DFT results

[PET-MAD-S 1.6 (machine-learned potential)] Mg2HgZnTe4 (R3m): atomic volume = 32.8 Å^3/atom
[hybrid DFT (HSE06)] scandium titanium oxide (Sc4TiO8) (C2/m, monoclinic), +0.75% biaxial strain in the (010) plane: atomic volume = 12.3 Å^3/atom
[DFT (r2SCAN)] calcium magnesium sulfide (CaMgS2) (P4/mmm, tetragonal): atomic volume = 20.6 Å^3/atom
[DFT-LDA] intermetallic HfAuZn4 (P6/mmm, hexagonal): atomic volume = 14.9 Å^3/atom
[DFT (r2SCAN)] L10 iron platinum (P4/mmm, tetragonal): atomic volume = 13.9 Å^3/atom [measured: volume 13.80 Å³/atom (diffraction)]
[hybrid DFT (HSE06)] YMn2GeSi (I4mm, tetragonal) (remark: doubtful): atomic volume = 18.4 Å^3/atom
[DFT (r2SCAN)] HfVCN (P-6m2): atomic volume = 10.3 Å^3/atom
[DFT (PBEsol)] cesium rubidium calcium hydride (CsRbCaH4) (I4mm, tetragonal): atomic volume = 21.5 Å^3/atom
[PET-OMAD-S (machine-learned potential)] intermetallic MgTiRhAl (F-43m, cubic): atomic volume = 15.0 Å^3/atom
[DFT (PBEsol)] scandium(III) telluride (R-3c, rhombohedral): atomic volume = 29.2 Å^3/atom [measured: Sc2Te3 (Fddd): volume 29.41 Å³/atom (298 K, diffraction)]
[DFT (r2SCAN)] ordered AgIn0.5Ga0.5Te2 (I-4, tetragonal), at 8 GPa: atomic volume = 28.4 Å^3/atom
[DFT (PBEsol)] HgTe (P42/mnm): atomic volume = 36.8 Å^3/atom [measured: HgTe (F-43m): volume 33.85 Å³/atom (diffraction)]